Computed values

GaAs was studied in PBE+D3 (remark: doubtful: the gap is so narrow that the bands may be inverted), where its electron effective mass equals 0.02 electron masses. When it is measured, the electron mass is 0.067 m_e (bulk).

Within LDA, ZnO (-2.25% equibiaxial strain in (0001)) is found to have an electron effective mass of 0.15 electron masses. In the lab, unstrained ZnO (P63mc) shows an electron mass of 0.23 m_e (single crystal, bare mass, nearly isotropic, cyclotron resonance).

BeZn₃S₄ in P-43m was studied in GGA-PBE, where its electron effective mass equals 0.22 electron masses.

PbTiO₃ in P4mm (P = 4 GPa) was studied in r²SCAN (remark: doubtful), where its electron effective mass equals 0.78 electron masses.

ZnSiN₂ in R3m (-0.75% equibiaxial strain in (0001)) was studied in r²SCAN+D4, where its electron effective mass equals 0.26 electron masses.

Within LDA, 3C-SiC in F-43m (-2% uniaxial strain along [001]) (remark: doubtful: the result may have an error that comes from the set-up or the analysis) is found to have an electron effective mass of 0.30 electron masses. Experiment gives unstrained SiC (zincblende, F-43m) an electron mass of 0.31 m_e.

Within vdW-DF-C09, AlPSe₄ in I-4 is found to have an electron effective mass of 0.52 electron masses.

In₂AlP₃ in Imm2 was studied in revTPSS, where its electron effective mass equals 0.12 electron masses.

Within GGA-PBEsol, MgZnTe₂ in P-4m2 is found to have an electron effective mass of 0.13 electron masses.

Within GGA-PBEsol, InBN₂ in P-4m2 is found to have an electron effective mass of 0.16 electron masses.

Within GGA-PBEsol, Li₄HCl₃ in Pm-3m is found to have an electron effective mass of 0.51 electron masses.

Ga₂AlAs₃ in I-4m2 ([100] axis strained by +2.25%, remaining dimensions unchanged) was studied in r²SCAN, where its electron effective mass equals 0.07 electron masses.

InGaN2 in P3m1 (-1.2% biaxial strain in the (0001) plane) was studied in GGA-PBE, where its electron effective mass equals 0.06 electron masses.

TiSiO₄ in I-4 (in the GeSiO₄ lattice) was studied in LAK (remark: doubtful), where its electron effective mass equals 4.29 electron masses.

CdGeN₂ in R-3m (in the ZnGeN₂ lattice) was studied in GGA-PBEsol (remark: doubtful), where its electron effective mass equals 0.71 electron masses.

CuCl in F-43m (in the CuBr lattice) was studied in GFN1-xTB (tight binding), where its electron effective mass equals 0.51 electron masses. In experiments on unstrained CuCl (F-43m), the electron mass is 0.5 m_e (quoted handbook value).

Within GGA-PBEsol, B1 NaI is found to have an electron effective mass of 0.26 electron masses.

CdS in P63mc (on the lattice of CdSe) was studied in LDA, where its electron effective mass equals 0.08 electron masses. Experimentally, unstrained CdS (hexagonal, P63mc) has an electron mass of 0.21 m_e.

vacancy-ordered double perovskite Cs2SnCl6 in Fm-3m (+0.5% biaxial strain in the (001) plane) was studied in GGA-PBEsol, where its electron effective mass equals 0.55 electron masses.

Hg₃PbF₈ in Pm-3m was studied in LDA, where its electron effective mass equals 6.69 electron masses.

Within LAK, rutile MgF₂ (-1% [001] uniaxial strain) is found to have an electron effective mass of 0.52 electron masses.

zinc-blende BeTe was studied in GGA-PBEsol, where its electron effective mass equals 0.34 electron masses.

Within MS2, cuprite (Cu₂O) (+1% equibiaxial strain in (001)) is found to have an electron effective mass of 0.99 electron masses. Experimentally, unstrained Cu2O (cuprite, Pn-3m) has an electron mass of 0.99 m_e (polaron mass, before polaron correction).

Within GGA-PBE, TlCl in Fm-3m is found to have an electron effective mass of 0.35 electron masses. In the lab, TlCl (Pm-3m) shows an electron mass of 0.56 m_e (polaron mass, cyclotron resonance).